crystal	space group	method	result	experiment
AgTl3Se2	P2_1/m, No. 11	DFT-r2SCAN	density 8.20 g/cm³; energy above competing phases 19 meV/atom; cohesive energy 2.73 eV/atom	-
Ir2B3	R-3m	DFT-r2SCAN	net moment 0.00 μB/atom	-
PdGeF6	R-3, No. 148	DFT-r2SCAN	volume 12.5 Å³/atom	-
hexagonal CrSi2	-	DFT-PBE	volume 11.9 Å³/atom	volume = 12.02 Å³/atom (diffraction)
RhLaC2	P4_1, No. 76	DFT-PBE	volume 15.3 Å³/atom	-
Al2BaO4	I-4, No. 82	DFT-r2SCAN	density 3.80 g/cm³; cohesive energy 6.21 eV/atom	Al2BaO4 (P63): density = 3.99 g/cm³
CsCuCl2	I4/mcm	r2SCAN+rVV10	net moment 0.00 μB/atom	-
EuBaLi2F6	Fm-3m, No. 225	DFT-r2SCAN	energy of formation -3.73 eV/atom	-
Ta2SrBa3O9	P-3m1, No. 164	G₀W₀@r2SCAN	least direct gap by G0W0 from r2SCAN 5.62 eV; excess of the least direct gap over the band gap by G0W0 from r2SCAN 0.07 eV	-
Tl2HgSiSe4	I-42m	HSEsol	theoretical band gap 1.19 eV	-
PtCs2I6	Fm-3m, No. 225	HSEsol	net moment 0.00 μB/atom	-
USc3S4	R-3m, No. 166	r2SCAN+rVV10	density 5.65 g/cm³; energy above competing phases 17 meV/atom; cohesive energy 5.91 eV/atom; states at Fermi level 0.75 per eV per atom	-
AuCoSe2Br4	C2/c, No. 15	r2SCAN+rVV10	energy of formation -0.27 eV/atom	-
Cr2AgLiS4	Cm, No. 8	DFT-r2SCAN	volume 17.1 Å³/atom	-
PtY2Ge3	P6/mmm, No. 191	r2SCAN+rVV10	volume 20.4 Å³/atom	-
Os2SrP2	I4/mmm, No. 139	DFT-r2SCAN	bulk modulus 103 GPa	-
CrSr2Li3N4	C2/c, No. 15	DFT-r2SCAN	largest atomic moment 0.74 μB; magnetisation 0.00 T; lead of parallel spins over the best other order -2 meV per magnetic atom	-
PdLi2O3	C2/m, No. 12	DFT-r2SCAN	electronic permittivity by r2SCAN 6.04	-
Be4Sc9Si8Te3	P-62m, No. 189	DFT-r2SCAN	energy of formation -0.81 eV/atom	-
Co2NiMg2O5	I4/mmm, No. 139	r2SCAN+U	density 5.39 g/cm³; energy above competing phases 0 meV/atom	-
Co2Ba2O5	Ima2, No. 46	r2SCAN+U	energy of formation -2.00 eV/atom	-
Sn3La2Sr3	Cmcm, No. 63	DFT-r2SCAN	net moment 0.00 μB/atom	-
SbF3	R-3, No. 148	DFT-PBE	net moment 0.00 μB/atom	-
InMnSr2O5	Ima2, No. 46	DFT-r2SCAN	net moment 0.00 μB/atom	-
SbAsO3	P2_13, No. 198	DFT-PBE	volume 25.4 Å³/atom	SbAsO3 (P21/c): volume = 16.22 Å³/atom (diffraction)
ZrF4	I4/mmm, No. 139	DFT-r2SCAN	theoretical band gap 5.32 eV	-
CsPH2	Amm2, No. 38	a fit to the RPA's screening (on r2SCAN's bands)	inverse range of the screening 1.15 Å⁻¹	-
Ru7Hf2Sc2As6	Fmmm, No. 69	DFT-r2SCAN	shear modulus 97.1 GPa; Young's modulus 250 GPa	-
FeTlO2	R32, No. 155	DFT-r2SCAN	density 7.60 g/cm³; energy above competing phases -50 meV/atom; cohesive energy 4.46 eV/atom	-
MgSiF6	R-3, No. 148	DFT-HSE06	theoretical least direct gap 10.11 eV; density 2.89 g/cm³; energy above competing phases -41 meV/atom	-
ScBiBa2O6	Fm-3m, No. 225	DFT-r2SCAN	electronic permittivity by r2SCAN 4.64	-
Co2La2O5	I-42m, No. 121	DFT-r2SCAN	largest atomic moment 2.23 μB; magnetisation 0.00 T; lead of parallel spins over the best other order -93 meV per magnetic atom	-